DFT results

According to vdW-DF-C09, rhombohedral ordered Hg0.2Zn0.8Te (R3m) has an average volume per atom of 29.1 A^3/atom.
At the LDA level, hexagonal SrAu5 (P6/mmm) shows an average volume per atom of 20.2 A^3/atom. In the lab, it shows a volume of 21.10 Å³/atom (diffraction).
According to PBEsol, tetragonal MoIr (P4/mmm) has an average volume per atom of 14.5 A^3/atom. Measurements on MoIr (Pmma) find a volume of 14.64 Å³/atom (diffraction).
According to r2SCAN, orthorhombic Ta6NiPt3 (Amm2) (-0.75% (100) biaxial strain) has an average volume per atom of 16.4 A^3/atom.
According to vdW-DF2, rhombohedral ordered AlP0.2Sb0.8 (R3m) (1.5 GPa) has an average volume per atom of 29.0 A^3/atom.
At the HSE06 level, W2N (P63/mmc) (+4.5% biaxial strain in the (10-10) plane) shows an average volume per atom of 12.5 A^3/atom.
At the LDA level, TlTeH (P-1) shows an average volume per atom of 26.6 A^3/atom.
According to PBEsol, tetragonal InAl2P3 (I-4m2) has an average volume per atom of 22.0 A^3/atom.